Calculated properties

At the DFT-HSE06 level, the (001) surface of Pb3SeTe2 (Immm) (13.4 Å film) shows a computed energy gap of 0.95 eV.

At the DFT-HSE06 level, Pt₄Cu₃Al (C2/m) shows a computed energy gap of 0.00 eV.

At the r²SCAN+SOC level, LaSc₂Al₃(110) surface (P4/mmm) (slab thickness = 4.9 Å) shows a computed energy gap of 0.00 eV.

At the vdW-DF2 level, ordered Mg₀.₇₅Zn₀.₂₅Au(110) surface (P4/mmm) (slab thickness = 4.6 Å) shows a computed energy gap of 0.00 eV.

According to DFT-HSE06, Ir₂CoNi(100) surface (I4̄m2) (slab thickness = 3.6 Å) has a computed energy gap of 0.00 eV.

According to DFT-HSE06, In4GaAs2N3 (C2/m) has a computed energy gap of 0.00 eV.

According to DFT-HSE06, the (010) surface of Pb4Cd2S3Se3 (C2/m) (6.2 Å film) (remark: doubtful: the k-points may have missed a band edge, or a crossing of bands) has a computed energy gap of 0.32 eV.

According to HSE12s, a (010)-oriented film of Al₂BAs₃ (film thickness ~11 Å, plane indexed on the ordered lattice, Sb replacing the outermost As atoms) has a computed energy gap of 0.00 eV.

According to r²SCAN+rVV10, the (100) surface of Ni7GaAs2 (I4/mmm) (5.4 Å film) has a computed energy gap of 0.00 eV.

At the DFT-HSE06 level, Li₅ReN₄ (Pmmn) (remark: doubtful) shows a computed energy gap of 1.34 eV.

According to DFT-PBEsol, L12-ordered CrPt₃(311) surface (slab thickness = 4.7 Å) has a computed energy gap of 0.00 eV.

According to HSE12s, Ga2In2B2AsSb5 (Pmm2) has a computed energy gap of 0.33 eV.

According to DFT-HSE06, YRu₂CP(100) surface (Cmcm) (slab thickness = 5.6 Å) has a computed energy gap of 0.00 eV.

At the DFT-PBEsol level, the (11-20) surface of RhCo3Pt (R3m) (5.2 Å film) shows a computed energy gap of 0.00 eV.

According to DFT (LDA), an atomically thin sheet of SnSSe (P2/m) (1L) has a computed energy gap of 0.90 eV. When SnSSe (alloy, P-3m1) is measured, the band gap is 1.59 eV (nanostructure, diffuse reflectance).

According to DFT-PBEsol, the (11-20) surface of HfZrN (P3m1) (8.1 Å film) has a computed energy gap of 0.00 eV.

According to r²SCAN+SOC, the (001) surface of YIrGa (Pnma) (11.5 Å film) has a computed energy gap of 0.00 eV.

According to rev-vdW-DF2, Y₅Ir₄In(110) surface (P4/mmm) (slab thickness = 7.1 Å) has a computed energy gap of 0.00 eV.

According to DFT-HSE06, Cd2OS (Cm) has a computed energy gap of 1.14 eV.

At the DFT-PBEsol level, Co₂Pt(110) surface (I4/mmm) (slab thickness = 9.3 Å) shows a computed energy gap of 0.00 eV.

At the HISS level, Au₄InGa₂(101̄1) surface (R3̄m) (slab thickness = 10.9 Å) shows a computed energy gap of 0.00 eV.

According to DFT-r2SCAN, the (010) surface of Sn5BiSe6 (C2/m) (6.2 Å film) has a computed energy gap of 0.00 eV.

At the rev-vdW-DF2 level, a sheet of Sn2Se3Te (Pm) (2 layers) shows a computed energy gap of 0.00 eV.

At the HSE12s+SOC level, a (112̄0)-oriented film of CaLa₂P (film thickness ~8 Å, plane indexed on the ordered lattice, Ba replacing the outermost Ca atoms) shows a computed energy gap of 0.00 eV.